{"compound": "rutile hafnia", "space_group": "P4_2/mnm", "system": "(001) plane strained biaxially by -3%", "method": "HSE06@PBE", "computed VBM–CBM gap [eV]": 5.78, "experiment": "unstrained HfO2 (phase not stated): band gap = 5.68 eV (approximate value)"}
{"compound": "rhombohedral In2GaAlO6", "space_group": "R3", "method": "HSE06@PBE", "computed VBM–CBM gap [eV]": 3.82}
{"compound": "orthorhombic W4Ag3", "space_group": "Fmm2", "system": "ε_[001] = -3%, uniaxial", "method": "GGA-PBE", "computed VBM–CBM gap [eV]": 0.00}
{"compound": "tetragonal Pb3HfTi2O9", "space_group": "P4mm", "method": "PBE+U", "computed VBM–CBM gap [eV]": 2.25}
{"compound": "tetragonal W3MoO12", "space_group": "P4mm", "system": "pressure: 4 GPa", "method": "PBE0@PBE", "computed VBM–CBM gap [eV]": 2.61}
{"compound": "Pt3TeSSe4", "system": "isolated sheet, ε = +1.6% along the shortest lattice translation, zero transverse strain", "method": "GGA-PBE", "computed VBM–CBM gap [eV]": 1.19}
{"compound": "tetragonal TiTaNb2N4", "space_group": "P4/mmm", "method": "WC", "computed VBM–CBM gap [eV]": 0.00}
{"compound": "monoclinic KFeSe2", "space_group": "C2/c", "system": "(001) plane strained biaxially by +2%", "method": "LDA", "computed VBM–CBM gap [eV]": 0.35}
{"compound": "orthorhombic mercury thiogallate (HgGa2S4)", "space_group": "Ama2", "method": "PW91", "computed VBM–CBM gap [eV]": 0.69, "experiment": "HgGa2S4 (I-4): band gap = 2.84 eV"}
{"compound": "CdZnSSe", "space_group": "P3m1", "system": "+1.2% biaxial strain in the (0001) plane", "method": "GGA-PBE", "computed VBM–CBM gap [eV]": 1.08, "experiment": "Cd0.5Zn0.5S0.5Se0.5 (wurtzite, P63mc): band gap = 2.45 eV (film, 300 K, optical transmission)"}
{"compound": "Al6As2PSb3", "space_group": "Cm", "system": "+2.25% shear strain between [100] and [010]", "method": "RPBE", "computed VBM–CBM gap [eV]": 0.45}
{"compound": "orthorhombic InGa2P2As", "space_group": "Imm2", "method": "revPBE", "computed VBM–CBM gap [eV]": 0.42}
{"compound": "orthorhombic Ta2WMoS8", "space_group": "Pmm2", "system": "(010) plane strained biaxially by -3%, remaining dimensions unchanged", "method": "r2SCAN+D3(BJ)", "computed VBM–CBM gap [eV]": 0.00}
{"compound": "tetragonal KLaTi2O6", "space_group": "P4/mmm", "system": "Amm2 symmetry before relaxation", "method": "GW (G0W0 from PBEsol)", "computed VBM–CBM gap [eV]": 3.41}
{"compound": "rhombohedral InAlNSb", "space_group": "R3m", "method": "GGA-PBEsol", "computed VBM–CBM gap [eV]": 0.00}
{"compound": "In2Al2N3P", "space_group": "Pmm2", "system": "+3% uniaxial strain along [100], other dimensions held", "method": "PBE+D4", "computed VBM–CBM gap [eV]": 0.00}
{"compound": "tetragonal Cs2RbI3", "space_group": "I4/mmm", "method": "GGA-PBEsol", "computed VBM–CBM gap [eV]": 3.82}
{"compound": "tetragonal rutile stannic oxide", "method": "GW (G0W0 from LDA)", "computed VBM–CBM gap [eV]": 2.26, "experiment": "band gap = 3.7 eV (rutile, 0 K)"}
{"compound": "tetragonal zirconium dioxide (ZrO2)", "space_group": "P4_2/nmc", "system": "ε_[001] = -1%, uniaxial", "method": "GW (G0W0 from PBE)", "computed VBM–CBM gap [eV]": 5.44, "experiment": "unstrained ZrO2 (tetragonal, P42/nmc): band gap = 5.8 eV"}
{"compound": "boron nitride (BN)", "system": "isolated sheet", "method": "GGA-PBE", "computed VBM–CBM gap [eV]": 4.64}
{"compound": "γ-Li3AsO4", "space_group": "Pnma", "method": "GGA-PBE", "computed VBM–CBM gap [eV]": 4.16}
{"compound": "trigonal InGa2ScN4", "space_group": "P3m1", "system": "ε_[0001] = +1%, uniaxial", "method": "PW91", "computed VBM–CBM gap [eV]": 1.14}
{"compound": "MoS2", "system": "sheet", "method": "HSE06@PBE", "computed VBM–CBM gap [eV]": 2.17}
{"compound": "orthorhombic antimony sulfobromide (SbSBr)", "space_group": "Pnma", "system": "(001) plane strained biaxially by +2.25%", "method": "HSE06@PBE", "computed VBM–CBM gap [eV]": 2.22, "experiment": "unstrained SbSBr (SbSI type, Pnma): band gap = 2.22 eV"}
{"compound": "MgCl2", "space_group": "P-4m2", "method": "HSE06", "computed VBM–CBM gap [eV]": 6.29, "experiment": "MgCl2 (R-3m): band gap = 9.2 eV"}
{"compound": "rhombohedral PtNi3Si4", "space_group": "R3", "method": "GGA-PBE", "computed VBM–CBM gap [eV]": 0.00}
{"compound": "tetragonal HfZr3O8", "space_group": "P-42m", "system": "(110) plane strained biaxially by -3%, remaining dimensions unchanged", "method": "HSE06", "computed VBM–CBM gap [eV]": 5.73}
{"compound": "orthorhombic Al2SeS", "space_group": "Pmn2_1", "system": "pressure: 2 GPa", "method": "GGA-PBE", "computed VBM–CBM gap [eV]": 1.76}
{"compound": "BaBeTe2", "space_group": "P3m1", "method": "GGA-PBE", "computed VBM–CBM gap [eV]": 1.05}
{"compound": "gallium(II) telluride (GaTe)", "system": "isolated sheet", "method": "HSE06@PBE", "computed VBM–CBM gap [eV]": 2.02}
{"compound": "tetragonal magnesium metatitanate (MgTiO3)", "space_group": "P4mm", "system": "pressure: 10 GPa", "method": "GW (G0W0 from PBE)", "computed VBM–CBM gap [eV]": 3.97, "experiment": "MgTiO3 (R-3) at ambient pressure: band gap = 3.7 eV (298 K)"}
{"compound": "rhombohedral Ga2Al2AsSb3", "space_group": "R3m", "system": "ε_[0001] = -2.25%, uniaxial", "method": "B3LYP", "computed VBM–CBM gap [eV]": 1.29}